Q: What does DFT-LDA give for wurtzite CSi?
A: The bulk modulus is 229 GPa.
As measured, CSi (cubic, F-43m) has a bulk modulus of 225 GPa.

Task: estimate the r2SCAN meta-GGA result for CdMg5 (space group Amm2).
Answer: bulk modulus 43 GPa

Q: What does PET-OMat-S (machine-learned potential) give for GeHf3Si2V3 (space group P-62m)?
A: The bulk modulus is 162 GPa.

Task: estimate the DFT (PBEsol) result for Ca2O7Sb2 (space group P21).
Answer: bulk modulus 106 GPa
When Ca2O7Sb2 (Imma) is measured, the bulk modulus is 154.6 GPa (295 K, high-pressure X-ray diffraction to 9.23 GPa).